Formula  Space group  Case  Method  Remark  Atomic volume [Å3/atom]  measured
InBrI2  Cm, No. 8  -  r2SCAN+D3(BJ)  -  41.7  -
chalcopyrite BeSiAs2  I-42d  -  PET-OMat-S (machine-learned potential)  -  19.4  -
wurtzite ZnTe  -  -  DFT (PBEsol)  -  27.9  volume 27.59 Å³/atom (diffraction)
ReOs  Pmma, No. 51  -  r2SCAN meta-GGA  -  14.3  -
In2GaAs3  P3m1  -  MACE-MPA-0 (machine-learned potential)  -  27.8  -
HfSn2S4Se2  P-3m1, No. 164  -  rev-vdW-DF2  -  24.0  -
LaHfNbO6  P-31c, No. 163  -  DFT (PBEsol)  -  14.1  -
NaYAs2O7  C2  -  r2SCAN meta-GGA  -  14.4  -
SrMgCu2Si2  P-3m1, No. 164  -  r2SCAN+SOC  -  18.2  -
CoPdNi4  P2/m, No. 10  -  r2SCAN meta-GGA  -  11.4  -
SrBaO2  I41/amd  -  rigid-ion Morse (force field)  -  18.9  -
In2MnHgF6  Fm-3m  -  PBEsol+U  doubtful  16.6  -
Cs3F2Cl  P-3m1, No. 164  -  SevenNet-0+D3(BJ) (machine-learned potential)  -  31.7  -
AgIn2SnBi  P3m1, No. 156  -  MACE-MPA-0 (machine-learned potential)  -  28.7  -
Al4NP3  Amm2  +1.5% biaxial strain in the (001) plane  GFN1-xTB (tight binding)  -  19.6  -
AlIn3Ge2S2  C2, No. 5  -  r2SCAN meta-GGA  -  26.2  -
AgCuZnSiSe4  I-4, No. 82  -  DFT-LDA  -  21.5  -
Pd7Fe  Fm-3m, No. 225  -  TM  -  14.5  -
In3AlAs4  Amm2, No. 38  -  MACE-MPA-0 (machine-learned potential)  -  28.0  -
GaInBi2  R3m  -  vdW-DF3-opt1  -  35.1  -
Zr6PtSb2  P-62m, No. 189  under biaxial strain of +2.4% in the (11-20) plane  SevenNet-l3i5 (machine-learned potential)  -  22.7  -
zinc-blende InSb  -  +3.6% strain applied along the [110] axis  GAM  -  39.3  unstrained InSb (F-43m): volume 34.12 Å³/atom (diffraction)
RbTlAu2I4  I222, No. 23  -  SevenNet-0 (machine-learned potential)  -  45.8  -
Na2ThBr2I4  C2/m, No. 12  -  PET-MAD-S 1.6 (machine-learned potential)  -  43.7  -